Calculated properties

At the r2SCAN+SOC level, neutral antisite Si on the Rh sublattice (SiRh) (11-fold site) in NbRh₅Si (P4/mmm) (28-atom cell, from the pure elements) (remark: doubtful: it includes the strain energy of another functional's geometry) shows a defect formation enthalpy ΔH_f of -0.27 eV. At the HSE06 hybrid DFT level, a Mn₂AgAl₃(110) slab (P4/mmm) (7.8 Å film) shows a spin polarization near the Fermi level of -42.26 % and a maximum site-projected spin moment of 4.075 μ_B. At the r2SCAN+D4 level, a freestanding sheet of GaSF (remark: doubtful) shows an ionization potential of 7.37 eV. According to rev-vdW-DF2, a ScInAlN₃(010) slab (C2/c) (14.0 Å film) (remark: doubtful: it includes the strain energy of another functional's geometry) has a surface energy σ of 2.24 J/m2. At the DFT (PBEsol) level, a LaIr₂Al₃(110) slab (Cmcm) (18.5 Å film) shows a work function φ of 3.36 eV. At the HSE06 hybrid DFT level, neutral antisite Zr on the Ti sublattice (ZrTi) (site 5 of 5) in Zr₂Ti₆Si₇Ge (Cm) (32-atom cell) shows a density of states N(E) averaged over approximately E_F ± 0.4 eV of 0.260 states/eV per atom. At the MACE-MPA-0+D3(BJ) (machine-learned potential) level, chalcopyrite CuGaTe₂ shows an E_f of -0.22 eV/atom. Measurements on it find a formation enthalpy of -168.2 kJ/mol. According to r2SCAN meta-GGA, a MoCr(110) slab (Pm-3m) (10.5 Å film) has an average distance from each atom to its closest neighbor of 2.533 Å, a separation of the film's two opposite outermost atomic planes of 8.443 Å and a shortest interatomic distance of 2.464 Å. According to MACE-MPA-0 (machine-learned potential), Ti₄Co₅Ir₃ (Pm) (remark: doubtful: it relaxed to a cell whose proportions differ from the given one's by over 8%) has an aggregate shear-wave velocity V_S of 2.414 km s⁻¹ and a Debye temperature from elastic constants of 342.0 K. At the HSE06 hybrid DFT level, K₂O (P4₂/mnm) shows a cell volume per atom of 26.0 A^3/atom. Measurements on K2O (Fm-3m) find a volume of 22.22 Å³/atom (diffraction). According to DFT (PBEsol), a Na-on-Zn substitution (NaZn) in Cu₂ZnSnS₄ (I-4) (1 in 4) has a calculated largest gap near E_F of 0.254 eV and a calculated HOMO-LUMO gap of 0.000 eV. According to PET-MAD-S 1.6 (machine-learned potential), a TiV₂(110) slab (I4/mmm) (6.4 Å film) has a surface energy σ of 2.44 J/m2.